Within r2SCAN, FeSiTi (space group #62) is found to have a density of 5.44 g/cm^3, a decomposition energy ΔEd (compound minus competing phases) of -33 meV/atom, a cohesive energy of the solid of 5.32 eV per atom and a density of states at the Fermi energy of 0.25 per eV per atom. When FeSiTi (ordered Fe2P-type superstructure, orthorhombic, Ima2) is measured, the density is 5.51 g/cm³ (X-ray density).

ClHf₃N₃Se (space group #160) was studied in r²SCAN+rVV10, where its computed ΔE (lowest direct gap − fundamental gap, free-standing 1L) equals 1.11 eV, its isolated-layer ionization energy IE (work function if metallic) equals 6.05 eV, its vacuum level offset ΔE_vac between the two sides of an isolated layer equals 0.00 eV, its computed band gap increase from bulk to freestanding monolayer equals 0.00 eV and its 2D magnetization M2D of a freestanding layer equals 0 μB per nm².

Within r2SCAN, B₃O₆Sc (space group #146) is found to have a shear modulus of elasticity of 51 GPa and an elastic modulus (E) of 135 GPa.

CsN₃ (space group #12) was studied in r²SCAN+rVV10, where its net magnetic moment μ equals 0.00 μ_B/atom.

Al₃C₅Zr₃ (space group #160) was studied in r2SCAN, where its B0 equals 203 GPa. In the lab, Al3C5Zr3 (P63/mmc) shows a bulk modulus of 202 GPa (ceramic).

Zn2SiO4 (space group R-3) was studied in r2SCAN, where its volume equals 12.4 A^3/atom. Measurements on Zn2SiO4 (R-3) find a volume of 12.52 Å³/atom (diffraction).

Within PBE, Au₂GdMg (space group #194) is found to have a net magnetic moment μ of 0.00 μ_B/atom.

K₄MgSi₂Zn (space group #12) was studied in r2SCAN, where its enthalpy of formation equals -0.06 eV per atom.

Within PBE, CeNi₅ (space group #191) is found to have a maximum local magnetic moment of 0.29 μ_B, a net magnetization of 0.12 T, a Fermi-level spin polarization magnitude of 45 % and an energy by which FM order is favored over the best competing order of 4 meV per magnetic atom.

Within r2SCAN, LiLuSn (space group F-43m) is found to have a shear modulus of elasticity of 23 GPa and an elastic modulus (E) of 59 GPa.

Fe6GaAs (space group P4/mmm) was studied in PBE, where its enthalpy of formation equals -0.07 eV per atom.

Within r²SCAN+rVV10, BiRb₃Se₃ (space group #198) is found to have a volume of 36.6 A^3/atom.

NiSiSe (space group Pca21) was studied in HSE06, where its computed energy band gap equals 0.37 eV.

BaFe₄O₇ (space group #163) was studied in r²SCAN+U, where its density equals 4.91 g/cm^3 and its decomposition energy ΔEd (compound minus competing phases) equals -9 meV/atom.

Within r²SCAN+rVV10, Cl₆Cs₂Se (space group #225) is found to have a density of 3.48 g/cm^3, a decomposition energy ΔEd (compound minus competing phases) of -120 meV/atom and a cohesive energy of the solid of 2.80 eV per atom.

Within r2SCAN, olivine-type GeLiO₄Sc is found to have a density of 3.95 g/cm^3, a decomposition energy ΔEd (compound minus competing phases) of 5 meV/atom and a cohesive energy of the solid of 5.67 eV per atom.

Within HSE06, Li₄O₄Si (space group #215) is found to have a computed energy band gap of 7.43 eV.

Within PBE, F₂ORbSc (space group #139) is found to have an enthalpy of formation of -3.29 eV per atom.

Within r2SCAN, F₂V (space group #136) is found to have a density of 3.98 g/cm^3, a decomposition energy ΔEd (compound minus competing phases) of -114 meV/atom and a cohesive energy of the solid of 5.19 eV per atom. In the lab, it shows a density of 3960 kg/m³ (tetragonal).

AlLa₂O₆Rh (space group #14) was studied in r²SCAN+rVV10, where its volume equals 11.6 A^3/atom.

Au₄CsMn₂Zn₂ (space group #12) was studied in r2SCAN, where its B0 equals 65 GPa.

Within HSEsol, BaCuScSe3 (space group C2/m) is found to have a computed energy band gap of 1.15 eV.

Al₂HfSe₄ (space group #156) was studied in r2SCAN, where its net magnetic moment μ equals 0.00 μ_B/atom.

Within r2SCAN, Rh₃S₁₂Sc₅ (space group #2) is found to have a net magnetic moment μ of 0.00 μ_B/atom.

Within r2SCAN, Nb₂O₁₁SrV₂ (space group #8) is found to have a net magnetic moment μ of 0.00 μ_B/atom.

Within r²SCAN+rVV10, BaBi₂ (space group #63) is found to have a density of 8.37 g/cm^3, a decomposition energy ΔEd (compound minus competing phases) of 31 meV/atom, a cohesive energy of the solid of 3.23 eV per atom and a density of states at the Fermi energy of 0.24 per eV per atom.

Within PBE, SrSO4 (space group Cmcm) is found to have a density of 3.36 g/cm^3, a decomposition energy ΔEd (compound minus competing phases) of -274 meV/atom and a cohesive energy of the solid of 5.08 eV per atom. Measurements on SrSO4 (α, rhombic, Pnma) find a density of 3.96 g/cm³ (293 K).

LiZnP (space group F-43m) was studied in r²SCAN+rVV10, where its B0 equals 72 GPa.

Within PBE, HfLa₂O₅ (space group #11) is found to have a volume of 16.6 A^3/atom.

Sb₅Zr₄ (space group #193) was studied in r²SCAN+rVV10, where its density equals 7.78 g/cm^3, its cohesive energy of the solid equals 4.80 eV per atom and its density of states at the Fermi energy equals 0.618 per eV per atom.

CoMnN₄Si₂ (space group #17) (element: Mn) was studied in r²SCAN+U+V (U and V by linear response), where its largest atomic magnetic moment from r²SCAN+U+V equals 4.04 μ_B.

O₅V₂ (space group #46) was studied in r²SCAN+rVV10, where its enthalpy of formation equals -2.42 eV per atom. As measured, O5V2 (Pmmn) has a formation enthalpy of -370.6 kcal/mol (298.15 K).